Simulation summary

crystal	symmetry	case	expt.	functional	remark	result
Ta2O5	Pmmn, No. 59	+1% strain applied along the [001] axis	-	PET-MAD-S 1.6 (machine-learned potential)	-	strain energy per atom 1.421 meV atom⁻¹; tension-positive uniaxial stress 3.144 GPa
HfTiCu	I4mm, No. 107	-	-	DFT (PBEsol)	-	lowest optical phonon frequency at Γ (imaginary shown as negative) 139.5 cm-1
GaIn2SbTe6	Pm, No. 6	-	-	DFT-LDA	-	calculated band-gap energy 0.0 eV
ordered Rb0.5K0.5TlAg2Te2	C2/m, No. 12	-	-	DFT (PBEsol)	-	lowest optical phonon frequency at Γ (imaginary shown as negative) 26.74 cm-1
CaWO4	I41/a	+2.25% shear strain between [001] and [110]	-	r2SCAN meta-GGA	-	average nearest-neighbor distance ⟨d_NN⟩ 1.893 angstrom; shortest Ca–neighbor distance in the first coordination shell 2.413 angstrom; maximum first-shell bond length around calcium 2.492 angstrom
ZnSiN2	I-42d, No. 122	-	ZnSiN2 (Pna21): refractive index = 2.18 (film, at 676.4 nm, in the basal plane, TM guided mode, assumed to be n_y)	PBEsol+U	-	lowest optical phonon frequency at Γ (imaginary shown as negative) 185.1 cm-1; mean clamped-ion dielectric constant 5.057; directionally averaged long-wavelength refractive index 2.249; optical birefringence (extraordinary minus ordinary) -0.016
Sr2SCl2	P-3m1	on the lattice of Ca2SCl2	-	optB88-vdW	-	calculated lowest direct bandgap 4.090 eV
ordered GaP0.5As0.25Sb0.25	Pmm2, No. 25	-	-	PET-MAD-S 1.6+D3(BJ) (machine-learned potential)	-	arithmetic mean of the Voigt and Reuss shear moduli 41.66 GPa; VRH Young's modulus 103.8 GPa; Poisson's ratio (Hill) 0.246; H_V (empirical estimate) 6.290 GPa; longitudinal sound velocity v_l (polycrystalline) 4.992 km/s; S-wave velocity of the polycrystalline material 2.898 km/s
ordered InAl0.5Ga0.5BP3	P1, No. 1	-	-	r2SCAN meta-GGA	-	E_f -0.3 eV/atom
ordered KSe0.75S0.25	P3m1, No. 156	-	-	MACE-MPA-0 (machine-learned potential)	-	arithmetic mean of the Voigt and Reuss shear moduli 8.44 GPa; VRH Young's modulus 21.07 GPa; C11 30.36 GPa; C12 14.29 GPa; C13 5.81 GPa; C33 19.15 GPa
Eu6STe5	C2/m, No. 12	-	-	HSE06 hybrid DFT	doubtful: it includes the strain energy of another functional's geometry	E_f -1.9 eV/atom
LaBiRuAlO6	R3, No. 146	-	-	PBEsol+SOC	-	magnetic moment 0.1 Bohr magnetons per atom
Ti4Pt	R-3m, No. 166	-	-	DFT (PBEsol)	doubtful	c-axis unscreened plasma energy 3.574 eV
TlSeS	P21/c	-	-	r2SCAN meta-GGA	-	crystal density 5.874 g/cc; average nearest-neighbor distance ⟨d_NN⟩ 2.496 angstrom; lattice constant a 5.330 angstrom; unit-cell parameter b 9.471 angstrom; cell parameter along the c axis 7.066 angstrom; β angle of the conventional unit cell 90.12 deg
BaCu2GeSe4	I222, No. 23	+0.75% isotropic strain within the (001) plane	-	DFT (PBEsol)	without LO-TO splitting	ω_max(Γ) 276 cm-1
Mo2SeTe3	Pm	+3% uniaxial strain along [100], other dimensions held	-	vdW-DF2	-	density of electronic states g(E) within roughly 0.2 eV on either side of the Fermi level 0.361 states/eV per atom; strain energy per atom 8.340 meV atom⁻¹; tension-positive uniaxial stress 3.073 GPa
MgInNO	Pmc2_1, No. 26	-	-	SevenNet-l3i5 (machine-learned potential)	-	bulk modulus B_0 102 GPa
CaLu2O4	Fd-3m	-	-	DFT (PBEsol)	without LO-TO splitting	ω_max(Γ) 578 cm-1
CaF2-type CoSi2	-	(001) biaxial strain, ε_∥ = +2%, ε_⊥ = 0	unstrained CoSi2 (Fm-3m): resistivity = 15 μΩ cm (single crystal, 298 K, high residual resistivity from defects)	DFT (PBEsol)	-	electron-phonon resistivity at 300 K 11 μΩ cm
Ti3Mn2Fe	P4/mmm, No. 123	-	-	DFT (PBEsol)	-	magnetic moment 0.2 Bohr magnetons per atom
Sn3Si2Ge	Imm2, No. 44	-0.5% isotropic strain within the (001) plane	-	GFN1-xTB (tight binding)	-	volume 27 Å³ per atom
SrTiSb	I4/mmm, No. 139	+1% isotropic strain within the (110) plane	-	r2SCAN meta-GGA	-	volume 28 Å³ per atom
ScMoN3	Ama2, No. 40	+4.5% isotropic strain within the (100) plane	-	r2SCAN meta-GGA	-	lowest optical phonon frequency at Γ (imaginary shown as negative) -85.01 cm-1
YPtAuAg	I-4m2, No. 119	-0.5% strain applied along the [001] axis	-	DFT-LDA	-	density of electronic states g(E) within roughly 0.2 eV on either side of the Fermi level 0.344 states/eV per atom; mean magnitude of the group velocity on the Fermi surface 5.861 10⁵ m/s; strain energy per atom 0.218 meV atom⁻¹; tension-positive uniaxial stress -0.641 GPa
ZrNbAl2Ga2	Imm2, No. 44	-	-	SCAN+rVV10	-	density of electronic states g(E) within roughly 0.4 eV on either side of the Fermi level 0.358 states/eV per atom; mixing energy relative to ZrNbAl4 and ZrNbGa4 in the F-43m structure -49.71 meV atom⁻¹
Rb2MnCl4	I4/mmm, No. 139	-	-	HSE06 hybrid DFT	-	calculated band-gap energy 5.3 eV
InAlO3	Pm-3m, No. 221	-	-	r2SCAN meta-GGA	-	volume 10 Å³ per atom
wurtzite InSb	-	-0.75% strain applied along the [0001] axis	unstrained InSb (zincblende, F-43m): highest zone-centre phonon = 179.6 cm⁻¹ (300 K, polarized micro-Raman)	DFT (PBEsol)	without LO-TO splitting	ω_max(Γ) 175 cm-1
BaMgOPo	P6_3mc, No. 186	+2% isotropic strain within the (0001) plane	-	PET-MAD-S 1.6 (machine-learned potential)	-	lowest optical phonon frequency at Γ (imaginary shown as negative) 40.21 cm-1
Cs2ScAlTe4	C2, No. 5	+2% isotropic strain within the (001) plane	-	r2SCAN meta-GGA	-	strain energy per atom 2.213 meV atom⁻¹; mean biaxial stress (tension positive) 0.383 GPa
Cd3Hg2SSe4	R3m	-	-	DFT (PBEsol)	without LO-TO splitting	ω_max(Γ) 269 cm-1
SrCa2Zn2P4	C2/m, No. 12	-	-	DFT (PBEsol)	-	S-wave velocity of the polycrystalline material 3.266 km/s; θ_D from the mean sound velocity 393.5 K